Simulation summary

1. orthorhombic Ag2 Sn3 Sr2 in Cmcm: r2SCAN+rVV10 bulk modulus 52 GPa
2. MgCd4Se5 in P3m1: r2SCAN bulk modulus 51 GPa
3. CsAuTe in Pmma: r2SCAN+rVV10 bulk modulus 17 GPa
4. orthorhombic Ag4 Ba4 Ge2 Te9 in Pbam: r2SCAN bulk modulus 35 GPa
5. Li5BrCl4 in R-3m: r2SCAN bulk modulus 33 GPa
6. arsenolite (As4O6) in Fd-3m: r2SCAN+rVV10 bulk modulus 15 GPa; vs expt.: bulk modulus = 7 GPa (synchrotron powder XRD equation of state)
7. rhombohedral Hf12 N7 Ti1 in R-3: r2SCAN bulk modulus 186 GPa
8. tetragonal Ca1 Fe2 P2 in I4/mmm: r2SCAN+rVV10 bulk modulus 63 GPa
9. cubic Ga16 Ni7 Ti6 in Fm-3m: r2SCAN bulk modulus 137 GPa
10. rhombohedral Ni16 O48 P1 Sn15 in R3: r2SCAN+U bulk modulus 178 GPa
11. tetragonal Hf1 N1 Ti1 in P4/nmm: r2SCAN bulk modulus 197 GPa
12. hexagonal Al3 C6 Zr4 in P63/mmc: r2SCAN bulk modulus 209 GPa
13. hexagonal Ge2 Mn1 Pd3 in P-62m: r2SCAN bulk modulus 143 GPa
14. stannite CZSiS in I-42m: r2SCAN bulk modulus 88 GPa
15. HfAl4C4 in P-3m1: r2SCAN bulk modulus 188 GPa
16. tetragonal Hg1 Pd3 in I4/mmm: r2SCAN bulk modulus 156 GPa
17. monoclinic Be1 O16 Zn15 in Cm: LDA bulk modulus 164 GPa
18. Ca4ZrN4 in P-1: r2SCAN+rVV10 bulk modulus 95 GPa
19. CeMgRu in C2/m: r2SCAN bulk modulus 55 GPa
20. AgAu(CN)4 in P2/c: r2SCAN bulk modulus 21 GPa
21. triclinic Ga8 O28 Pb1 Si7 in P1: r2SCAN bulk modulus 119 GPa
22. cubic Al8 N1 Sb7 in F-43m: r2SCAN+rVV10 bulk modulus 60 GPa
23. tetragonal ordered BaHf0.125Zr0.875O3 in I4/mmm: r2SCAN bulk modulus 164 GPa
24. orthorhombic Ge2 Rh4 Tm1 in Pnma: r2SCAN bulk modulus 191 GPa
25. monoclinic Au1 Ca7 O32 Sn16 in Cm: r2SCAN bulk modulus 71 GPa
26. orthorhombic Nb1 P1 Rh1 in Pnma: r2SCAN bulk modulus 246 GPa
27. orthorhombic ordered TiGe0.5Si1.5 in Pmmn: PBEsol bulk modulus 135 GPa
28. cubic O4 Ti1 V2 in Fd-3m: r2SCAN+rVV10 bulk modulus 193 GPa
29. tetragonal ordered CdSiAs0.5P1.5 in P-4: r2SCAN+rVV10 bulk modulus 81 GPa
30. TmAgTe2 in P3m1: r2SCAN+rVV10 bulk modulus 51 GPa
31. tetragonal Ag1 As1 In2 S2 in I-4m2: r2SCAN bulk modulus 58 GPa
32. monoclinic Cu2 Hg1 S1 Se3 Sn1 in Cm: r2SCAN bulk modulus 62 GPa